crystal & symmetry & system & functional & remark & result & measured \\
\hline
monoclinic TaWMo2 & P2/m & - & PBE & - & density of states within about 0.2 eV of the Fermi energy 0.421 states/eV per atom; average Fermi velocity 7.356 10⁵ m/s; Voigt–Reuss–Hill shear modulus 112.3 GPa; polycrystalline Young's modulus (Hill) 293.8 GPa; ν (Hill average) 0.308; longitudinal wave velocity of the polycrystalline aggregate 5.366 km/s & - \\
orthorhombic MoSeO4 & Cmmm & - & PBEsol & not the ground state & density of states within about 0.2 eV of the Fermi energy 0.479 states/eV per atom; spin polarisation of the electronic states near the Fermi level 21.31 %; highest spin magnetic moment among all atomic sites 0.940 Bohr magnetons & - \\
tetragonal La2Rh2In & P4/mbm & - & rSCAN & - & density of states within about 0.2 eV of the Fermi energy 0.559 states/eV per atom & - \\
CuFeP & P-62m & - & LDA & - & density of states within about 0.2 eV of the Fermi energy 0.581 states/eV per atom; spin polarisation of the electronic states near the Fermi level -4.66 %; highest spin magnetic moment among all atomic sites 1.838 Bohr magnetons & - \\
monoclinic Co4HfZrSi4 & C2/m & - & WC & - & density of states within about 0.2 eV of the Fermi energy 0.532 states/eV per atom & - \\
tetragonal Sc2CN & P4/mmm & - & PBE & - & density of states within about 0.2 eV of the Fermi energy 0.443 states/eV per atom; average Fermi velocity 5.217 10⁵ m/s & - \\
MnPtCoPd & P4mm & on the lattice of MnFeCoPd & vdW-DF-C09 & - & density of states within about 0.2 eV of the Fermi energy 1.357 states/eV per atom; average Fermi velocity 2.205 10⁵ m/s; spin polarisation of the electronic states near the Fermi level -41.99 %; highest spin magnetic moment among all atomic sites 3.450 Bohr magnetons & - \\
cubic K2AgCoF6 & Fm-3m & - & PW91 & - & density of states within about 0.2 eV of the Fermi energy 1.000 states/eV per atom; spin polarisation of the electronic states near the Fermi level -68.40 %; highest spin magnetic moment among all atomic sites 2.596 Bohr magnetons & - \\
NbMoCo6 & P-6m2 & - & LDA (VWN) & - & density of states within about 0.2 eV of the Fermi energy 1.062 states/eV per atom; highest spin magnetic moment among all atomic sites 0.000 Bohr magnetons & - \\
tetragonal Fe2Co3Ni3 & P-4m2 & - & vdW-DF-cx & - & density of states within about 0.2 eV of the Fermi energy 0.755 states/eV per atom; spin polarisation of the electronic states near the Fermi level -53.36 %; highest spin magnetic moment among all atomic sites 2.666 Bohr magnetons & - \\
monoclinic PdNi3Ge4 & Pm & uniaxial ε_[100] = -2.4%, ε⊥ = 0 & revPBE & - & density of states within about 0.2 eV of the Fermi energy 0.330 states/eV per atom; strain energy 5.948 meV per atom; σ_uniaxial (tensile > 0) -5.234 GPa & - \\
L10 NiFe & P4/mmm & Cmmm symmetry prior to relaxation & WC & - & density of states within about 0.2 eV of the Fermi energy 0.626 states/eV per atom; spin polarisation of the electronic states near the Fermi level -28.04 %; highest spin magnetic moment among all atomic sites 2.543 Bohr magnetons & NiFe (alloy, Fm-3m): ordered moment 2.6 μB (for Fe, neutron diffuse scattering) \\
orthorhombic FeCoMnNi & Pmmm & - & PBEsol & - & density of states within about 0.2 eV of the Fermi energy 1.402 states/eV per atom; average Fermi velocity 2.530 10⁵ m/s; spin polarisation of the electronic states near the Fermi level 37.28 %; highest spin magnetic moment among all atomic sites 1.635 Bohr magnetons & - \\
orthorhombic Ta2WZrSi4 & Pmm2 & - & TPSS & - & density of states within about 0.2 eV of the Fermi energy 0.408 states/eV per atom & - \\
orthorhombic HfZrCrN3 & Imm2 & at 8 gigapascals & PBEsol & doubtful & density of states within about 0.2 eV of the Fermi energy 0.409 states/eV per atom & - \\
A15 Nb3Sn & Pm-3n & at 9 GPa & r2SCAN & - & density of states within about 0.2 eV of the Fermi energy 1.344 states/eV per atom & - \\
monoclinic InGa & C2/m & - & RPBE & - & density of states within about 0.2 eV of the Fermi energy 0.428 states/eV per atom; average Fermi velocity 13.13 10⁵ m/s; total energy with respect to the CsCl structure type 4.86 meV per atom & - \\
trigonal Ru2CoNi & P3m1 & same cell size and shape as Ru2IrNi & r2SCAN & - & density of states within about 0.2 eV of the Fermi energy 1.045 states/eV per atom; spin polarisation of the electronic states near the Fermi level -22.38 %; highest spin magnetic moment among all atomic sites 1.977 Bohr magnetons & - \\
trigonal CuIn & P3m1 & - & PBEsol & doubtful & density of states within about 0.2 eV of the Fermi energy 0.389 states/eV per atom; average Fermi velocity 8.729 10⁵ m/s & - \\
PtPdSi2 & Pmc21 & +4.5% shear strain between [010] and [100] & PBEsol+SOC & - & density of states within about 0.2 eV of the Fermi energy 0.267 states/eV per atom & - \\
AgCuAl2 & Cm & +0.8% uniaxial strain along [001] & PBEsol & - & density of states within about 0.2 eV of the Fermi energy 0.331 states/eV per atom; average Fermi velocity 9.770 10⁵ m/s & - \\
trigonal Ge2SbGaTe5 & P3m1 & -3% biaxial strain parallel to (0001) & r2SCAN & doubtful & density of states within about 0.2 eV of the Fermi energy 0.323 states/eV per atom & - \\
HfSnS2Se2 & - & nanosheet, under an in-plane biaxial strain of -1.5% & LDA & - & density of states within about 0.2 eV of the Fermi energy 0.194 states/eV per atom; strain energy 4.933 meV per atom; average in-plane stress (tensile positive) -1.375 N/m & - \\
rhombohedral PdAuAl4 & R-3m & at 7.5 gigapascals & PBEsol & - & density of states within about 0.2 eV of the Fermi energy 0.332 states/eV per atom & - \\